First-principles data

crystal	space group	case	functional	result	experiment
Al2InGaSe4	-	two-dimensional structure	DFT (PBE)	lattice constant a 3.854 Å; lattice constant b 6.684 Å; height between the outermost atoms 5.147 Å	-
MoN	P6_3/mmc	vanadium replacing Mo (site 1 of 2), 1 in every 16 substituted	DFT (PBEsol)	lattice constant a 2.822 Å; lattice constant c 11.26 Å; mean distance from the doped site to its 6 nearest neighbours 2.087 Å; change in volume per atom -0.973 %	-
Cs2HfCl6	Fm-3m	-	DFT (PBEsol)	lattice constant a 10.33 Å; density 3.955 g/cm³; mean distance to the nearest neighbour 2.710 Å; shortest distance between two atoms 2.439 Å	a = 10.421 Å (300 K, powder X-ray diffraction), density 3.9 g/cm³ (single crystal)
NiCuO4	Imma	Ga replacing Ni, 1 in every 4 substituted	DFT (PBEsol)	lattice constant a 5.612 Å; lattice constant b 5.746 Å; lattice constant c 8.004 Å; mean distance from the doped site to its 6 nearest neighbours 1.985 Å; change in volume per atom 1.374 %	-
HfZrO4	P2_1	-	DFT (PBE)	lattice constant a 5.163 Å; lattice constant b 5.217 Å; lattice constant c 5.353 Å; density 7.796 g/cm³; mean distance to the nearest neighbour 2.086 Å; β of the conventional cell 99.60 °	-
orthorhombic NiGe	-	-	DFT (PBE)	lattice constant a 5.392 Å; lattice constant b 3.481 Å; lattice constant c 5.836 Å; density 7.963 g/cm³; mean distance to the nearest neighbour 2.352 Å; shortest distance between two atoms 2.352 Å	a = 5.4, b = 3.45, c = 5.85 Å (powder, X-ray diffraction, on the paper's own axes)
PbAlS2F	P4/mmm	-	DFT (PBEsol)	lattice constant a 4.787 Å; lattice constant c 3.753 Å	-
InI	Cmcm	-	DFT (r2SCAN)	lattice constant a 4.881 Å; lattice constant b 12.89 Å; lattice constant c 4.819 Å; density 5.296 g/cm³; mean distance to the nearest neighbour 3.222 Å; shortest distance between two atoms 3.222 Å	a = 4.763, b = 12.781, c = 4.909 Å (diffraction, on the paper's own axes), density 5.32 g/cm³